Simulation summary

Pb2BiNbO6 (C2/m), on the lattice of Ba2BiNbO6; HLE17; calculated band gap 2.34 eV
Ba$_2$Bi$_2$O$_5$ (P4/mmm, no. 123); r2SCAN+rVV10; calculated band gap 0.00 eV
Cd$_5$ZnO$_6$ (P$\bar{4}$m2, no. 115); mBEEF; calculated band gap 0.77 eV; vs measured: Cd5ZnO6 (alloy, Fm-3m): optical gap 2.88 eV (film, optical absorption)
BeGaAlSe$_4$ (I$\bar{4}$, no. 82), under biaxial strain of +1.6% in the (001) plane; DFT (LDA); calculated band gap 1.49 eV
ordered Sc$_{0.25}$Al$_{0.75}$N (Amm2, no. 38), ε_[010] = -1.6%, uniaxial; DFT-HSE06; calculated band gap 4.13 eV
AgAlSe2 (Pmn21); r2SCAN+rVV10; calculated band gap 0.28 eV; vs measured: AgAlSe2 (I-42d): band gap 2.55 eV
PbSiS2Se2 (C2); DFT-r2SCAN; calculated band gap 0.73 eV
BaZnS$_2$O$_8$ (R$\bar{3}$, no. 148); DD-r2SCANH; calculated band gap 9.63 eV